{"formula": "Li2ScGaSe4", "sg": "I-4", "xc": "HSE06 hybrid DFT", "conduction-band effective mass [m₀]": 0.68}
{"formula": "spinel MgV2O4", "case": "uniaxially strained by +1.6% along [001], zero transverse strain", "xc": "rev-vdW-DF2+U", "remark": "not the ground state", "magnetic moment [Bohr magnetons per atom]": 0.57}
{"formula": "Cs2CuAgPo2", "sg": "P-4m2", "xc": "r2SCAN+D3(BJ)-ATM", "calculated energy band gap [eV]": 0.61}
{"formula": "LaNiCuZn", "sg": "R3m", "xc": "GGA-PBEsol", "incompressibility [GPa]": 85}
{"formula": "scandium disilicide", "sg": "P6/mmm", "xc": "GGA-PBEsol", "in-plane ρλ product [10⁻¹⁶ Ω m²]": 7.160, "product of resistivity and electron mean free path along the c direction [10⁻¹⁶ Ω m²]": 11.25}
{"formula": "AlRhF6", "sg": "R-3", "case": "ε_[1-100] = -3%, uniaxial", "xc": "HSE06 hybrid DFT", "calculated energy band gap [eV]": 4.40}
{"formula": "Al2Se5", "sg": "I4/m", "xc": "GGA-PBEsol", "average volume per atom [A^3/atom]": 23.7}
{"formula": "LiInRuH6", "sg": "P312", "xc": "r2SCAN meta-GGA", "E_form [eV atom⁻¹]": -0.14}
{"formula": "NiCuZnAl", "sg": "Cmm2", "xc": "HSE06 hybrid DFT", "density of states N(E) averaged over approximately EF ± 0.4 eV [states/eV per atom]": 0.263}
{"formula": "delafossite CuGaO2", "sg": "R-3m", "case": "+1.6% uniaxial strain along [0001], other dimensions held", "xc": "r2SCAN meta-GGA", "remark": "without LO-TO splitting", "maximum zone-center phonon frequency (no LO-TO splitting) [cm-1]": 696, "experimental value": "unstrained CuGaO2 (rhombohedral delafossite, R-3m): highest zone-centre phonon 729 cm⁻¹ (Raman spectroscopy)"}
{"formula": "MgNi2Al", "sg": "P63/mmc", "xc": "MACE-MPA-0 (machine-learned potential)", "incompressibility [GPa]": 103}
{"formula": "BeCd2Zn5Se8", "sg": "R3m", "xc": "r2SCAN meta-GGA", "average volume per atom [A^3/atom]": 23.5}
{"formula": "GeSiS4", "sg": "I-4", "xc": "r2SCAN meta-GGA", "remark": "without LO-TO splitting", "maximum zone-center phonon frequency (no LO-TO splitting) [cm-1]": 527}
{"formula": "ScInF4", "sg": "C2/c", "xc": "PET-MAD-S 1.6 (machine-learned potential)", "softest optical mode frequency at q = 0 (negative if unstable) [cm-1]": 34.64}
{"formula": "Sc4Nb4SnGe3", "sg": "I4mm", "xc": "AM05", "remark": "doubtful: it includes the strain energy of another functional's geometry", "E_form [eV atom⁻¹]": -0.61}
{"formula": "tungstia", "sg": "P4/nmm", "case": "shear strain of +4.5% between the [001] and [110] directions", "xc": "vdW-DF3-opt1", "softest optical mode frequency at q = 0 (negative if unstable) [cm-1]": -161.2}
{"formula": "VSnS2Se2", "sg": "P-3m1", "case": "on the lattice of NbSnS2Se2", "xc": "r2SCAN+rVV10", "magnetic moment [Bohr magnetons per atom]": 0.17}
{"formula": "SnZnS2", "sg": "P63mc", "xc": "r2SCAN meta-GGA", "remark": "doubtful: it includes the strain energy of another functional's geometry", "E_form [eV atom⁻¹]": -0.63}
{"formula": "TlAlS2", "sg": "I-4m2", "xc": "revTPSS", "average volume per atom [A^3/atom]": 22.9}
{"formula": "MgHgGe2As4", "sg": "I-4", "xc": "r2SCAN meta-GGA", "conduction-band effective mass [m₀]": 0.03}
{"formula": "Sc2S2Se", "sg": "Immm", "xc": "RPA@r2SCAN", "E_form [eV atom⁻¹]": -2.13}
{"formula": "CaIn2PbI5Br", "sg": "P1", "xc": "r2SCAN meta-GGA", "orientationally averaged electronic relative permittivity εr,∞": 4.615, "polarization-averaged long-wavelength refractive index": 2.148}
{"formula": "OsSbS", "sg": "P21/c", "case": "cell parameters taken from FeSbS", "xc": "r2SCAN meta-GGA", "⟨dNN⟩ [Å]": 2.330, "⟨dNN⟩ (Os site, 3-fold coordination) [Å]": 2.277}
{"formula": "RuSn2", "sg": "I4/mcm", "case": "(110) biaxial strain, ε = -2%", "xc": "HSE06 hybrid DFT", "average volume per atom [A^3/atom]": 18.8, "experimental value": "unstrained RuSn2 (I4/mcm): volume 19.37 Å³/atom (diffraction)"}
{"formula": "CsZn4P3", "sg": "P4/mmm", "case": "+2.4% uniaxial strain along [001], other dimensions held", "xc": "HSEsol", "calculated lowest direct band-gap energy E_dir [eV]": 0.888}
{"formula": "YRh2NiB", "sg": "P4/mmm", "case": "+2% uniaxial strain along [100], other dimensions held", "xc": "DFT-LDA", "calculated energy band gap [eV]": 0.00}
{"formula": "Ca4Te3O", "sg": "Pm-3m", "xc": "DFT-LDA", "remark": "doubtful: it includes the strain energy of another functional's geometry", "ΔH_mix relative to CaO (Fm-3m) and CaTe (Fm-3m) [meV per atom]": 435.1}
{"formula": "AgIn2AlF6", "sg": "Fm-3m", "xc": "GGA-PBEsol", "E_form [eV atom⁻¹]": -2.20}
{"formula": "CsHgF", "sg": "P4/nmm", "xc": "PET-MAD-S 1.6 (machine-learned potential)", "remark": "without LO-TO splitting", "maximum zone-center phonon frequency (no LO-TO splitting) [cm-1]": 162}
{"formula": "HfTaZn2", "sg": "P4/mmm", "xc": "HSE06 hybrid DFT", "remark": "doubtful: it includes the strain energy of another functional's geometry", "E_form [eV atom⁻¹]": -0.03}
{"formula": "NiAuSn", "sg": "I4/mmm", "xc": "MACE-MPA-0 (machine-learned potential)", "elastic stiffness coefficient c44 [GPa]": 13.22, "Voigt-Reuss-Hill Poisson ratio ν_VRH": 0.399, "polycrystalline P-wave velocity [km s⁻¹]": 3.193, "transverse wave speed cT in a polycrystalline solid [km s⁻¹]": 1.306, "elastic Debye temperature θD [K]": 168.6}
{"formula": "CuZn2Si", "sg": "Pmm2", "xc": "GGA-PBEsol", "polycrystalline P-wave velocity [km s⁻¹]": 3.912, "transverse wave speed cT in a polycrystalline solid [km s⁻¹]": 1.178, "elastic Debye temperature θD [K]": 168.0}